Calculated properties

lanthanum yttrium scandium oxide La$_2$YScO$_6$ (P-6m2), -3% uniaxial strain along [0001], other dimensions held / B3PW91 / computed bandgap: 3.4 eV
chromium platinum palladium phosphide CrPt$_4$PdP (P4/mmm) / r2SCAN+rVV10 / computed bandgap: 0.0 eV
zirconium tantalum carbide Zr$_4$TaC$_4$ (I4/m) / r2SCAN+SOC / computed bandgap: 0.0 eV
FeGe2 (I4/mcm), +3% uniaxial strain along [100] / GGA-PBEsol / computed bandgap: 0.0 eV; vs lab value: unstrained FeGe2 (I4/mcm): band gap = 0 eV (metallic, no gap)
nickel aluminum sulfide NiAl$_2$S$_4$ (C2/m), on the lattice of NiCr2S4 / DFT-LDA / computed bandgap: 0.0 eV
Zn$_4$O$_3$Te (I-42m) / HSE / computed bandgap: 1.2 eV
Ag$_6$GeSO$_8$ (I4$_1$/amd) / HSE / computed bandgap: 0.8 eV
Nb5Ir (Cmmm), at 4 GPa / GGA-PBEsol / computed bandgap: 0.0 eV
magnesium zirconium fluoride MgZrF$_6$ (P4/mmm) / r²SCAN / computed bandgap: 0.3 eV
intermetallic CoMn$_7$ (Fm-3m) / DFT-LDA (remark: not the ground state; doubtful) / computed bandgap: 0.0 eV
C$_4$H$_4$N$_8$O$_2$ (P2$_1$/c), +2.4% uniaxial strain along [001] / HISS / computed bandgap: 4.1 eV
Sr3In2O4Te2 (R-3m), on the lattice of Sr3Bi2O4Te2 / HSE06+D3(BJ) / computed bandgap: 0.0 eV
Al3B3N3SbP2 (P31m), +0.75% biaxial strain in the (0001) plane / GW (G0W0 from HSE06) / computed bandgap: 1.8 eV
C$_{14}$H$_{24}$N$_2$NiO$_{15}$P$_4$ (C2/c), at 0.5 GPa / M08-SO / computed bandgap: 6.6 eV
C$_{16}$H$_{12}$N$_8$Te$_2$ (P-1) / HSE06+D3(BJ) / computed bandgap: 2.7 eV
C9H4Cl3IO (P-1), at 1.5 GPa / rVV10 / computed bandgap: 3.1 eV